Simulation summary

We ran PBEsol on orthorhombic BaSi2 [Pnma] (+1.5% biaxial strain in the (010) plane, other dimensions held) and found that its hole mass (harmonic mean over directions) is 0.472 m_e, its energy relative to the unstrained cell is 2.905 meV/atom and its mean in-plane stress, positive in tension is 1.085 GPa. When Bi6Se4S2Te3 [P-1] is calculated with r²SCAN (remark: doubtful: it includes the strain energy of another functional's geometry), the energy relative to the Cm order is -0.002 meV/atom. We ran PET-OMat-S (machine-learned potential) on MnTaMoIr [P-43m] and found that its shear modulus (Hill average) is 97.60 GPa, its Young's modulus (Hill average) is 256.0 GPa, its highest zone-centre vibration of the computed cell is 225.6 cm⁻¹, its energy relative to the F-43m order is 11.01 meV/atom, its Poisson's ratio (Hill average) is 0.311 and its longitudinal speed of sound in a polycrystal is 5.020 km/s. We ran AM05 on ZrTi2PdSi4 [Pm] (+1.6% biaxial strain in the (010) plane) and found that its theoretical band gap is 0.00 eV. When TiVB2 [P21/c] is calculated with OFR2 (remark: doubtful: it includes the strain energy of another functional's geometry), the formation energy is -0.85 eV/atom. When Pb2NiO3F [P4/nmm] is calculated with PET-OMat-S (machine-learned potential), the lowest optical phonon at the zone centre (negative if imaginary) is -97.22 cm⁻¹. When Fe9Al8In4 [P1] is calculated with r²SCAN, the volume is 14.8 Å³/atom. We ran r²SCAN on MgZnO2 [C2/m] (-1.5% biaxial strain in the (001) plane) and found that its theoretical band gap is 2.95 eV. Measurements on MgZnO2 (alloy, P63mc) find a band gap of 4.5 eV (film). When C6H9N3Te2 [P21] is calculated with TASK, the mean electron effective mass is 0.91 m_e. When Mg3ZnAl2P2N8 [P1] is calculated with HSE06, the volume is 10.6 Å³/atom. We ran PBEsol on Sr2CdGeN [P21/m] (on the lattice of Sr2ZnGeN) and found that its elastic Debye temperature is 254.4 K. We ran MS1 on Hf2InGe [P4/mmm] and found that its volume is 19.5 Å³/atom.